First-principles data

PBEsol gives BaGa2Pd2Y (P-3m1) a computed electronic band gap of 0.00 eV.
LDA predicts that C2HfNb2 (Immm) has an electronic DOS in a window of about ±0.2 eV centered on the Fermi energy of 0.306 states/eV per atom.
PET-MAD-S 1.6 (machine-learned potential) predicts that CdSSeSn (R-3m) has a Voigt–Reuss–Hill shear modulus of 24.13 GPa, an aggregate Young's modulus Y (VRH) of 63.95 GPa, a C11 of 90.82 GPa, a C12 of 46.24 GPa, a C13 of 46.25 GPa and a C33 of 88.44 GPa.
HSE06 gives In3Ir2TiZr2 (Amm2) a computed electronic band gap of 0.00 eV.
r²SCAN predicts that CaNi4O4S4 (C2/m) (remark: doubtful: the cell and its end members may not have kept one structure) has an energy of mixing ΔE_mix (reference states: CaNi4O8 and CaNi4S8, both in space group R-3m) of 107.4 meV atom⁻¹.
PBEsol predicts that hexagonal LiO (biaxially strained by +0.8% in the (10-10) plane) (remark: without LO-TO splitting) has a top zone-centre optical mode of 823 cm⁻¹. Experimentally, unstrained LiO (P63/mmc) has a highest zone-centre phonon of 790 cm⁻¹ (powder, Raman).
r²SCAN predicts that HfS2 (Fd-3m) has a K_0 of 49 GPa. In experiments on HfS2 (P-3m1), the bulk modulus is 31.9 GPa.
PET-OMat-S (machine-learned potential) predicts that Al2SiTe (I-42d) (shear strain of +2.25% between the [001] and [100] directions) has a lowest Γ-point phonon frequency excluding acoustic modes (imaginary reported as negative) of 73.21 cm⁻¹.